Calculated properties

crystal, symmetry, system, functional, remark, result, expt.
RuCuAl₂, P4/mmm, "Cd replacing Al (Cd_Al), 1 out of 16", rSCAN, -, mean density of states in a window of roughly ±0.4 eV centred on EF 0.363 states/eV per atom, -
Ba₃Al₂Si₂, Immm, "Ge replacing Si (Ge_Si), 10% Ge doping", DFT (PBE), -, mean density of states in a window of roughly ±0.4 eV centred on EF 0.458 states/eV per atom, -
KBBF (KBe₂BO₃F₂), -, "neutral K-site vacancy (V_K), supercell of 36 atoms", DFT (PBE), -, average outward displacement of the defect's nearest neighbors 0.178 Å; maximum atomic displacement in the host lattice 0.191 Å, -
Co2ZrSi2, I4/mmm, "(100) surface, 5.6 Å film", DFT (PBEsol), -, work function φ 4.57 eV, -
1T-titanium diselenide, P3̄m1, "La replacing Ti (La_Ti), 1 out of 9", r2SCAN+D3(BJ), -, mean density of states in a window of roughly ±0.4 eV centred on EF 0.242 states/eV per atom, -
lithium fluoride (LiF), -, "O replacing F (O_F), 1 out of 27", DFT (PBE), -, total spin moment ms of the cell 1 Bohr magnetons; largest local magnetic moment (spin contribution) 0.733 Bohr magnetons, -
V₂Cl, C222, -, r2SCAN+rVV10, -, mean density of states in a window of roughly ±0.2 eV centred on EF 0.914 states/eV per atom; mean Fermi speed 2.515 10⁵ m/s, -
InGaPSb, P3m1, "Pb replacing Ga (Pb_Ga), +2% biaxial strain in the (0001) plane (indexed on the ordered cell), 1 in 9", DFT (PBE), -, cell parameter a 4.359 Å; c-axis length 7.136 Å; average bond length at the dopant site (4 nearest neighbors) 2.944 Å; ΔV_atom/V_atom 0.441 %, -
hexagonal molybdenum ditelluride, -, -, PET-OMat-S (machine-learned potential), doubtful: it includes the strain energy of another functional's geometry, E_form -0.27 eV per atom, "MoTe2 (P21/m): formation enthalpy -84 kJ/mol (powder, 298.15 K, quoted from O'Hare and Hope)"
RuPt, R3̄m, "Ag replacing Ru (Ag_Ru), +1% biaxial strain in the (0001) plane (cubic {111}), 1 in 16 substituted", vdW-DF-cx, doubtful: it includes the strain energy of another functional's geometry, substitutional energy 0.40 eV, -
norsethite BaMgC₂O₆, R3̄m, "(112̄0) slab, film 5.0 angstroms in thickness", DFT-LDA, doubtful: it includes the strain energy of another functional's geometry, surface energy per unit area 0.96 J/m2, -
GaBAsSb, R3m, "neutral As-site vacancy (V_As), supercell size: 28 atoms, reference: pure elements", MACE-MPA-0 (machine-learned potential), -, defect formation energy 1.66 eV, -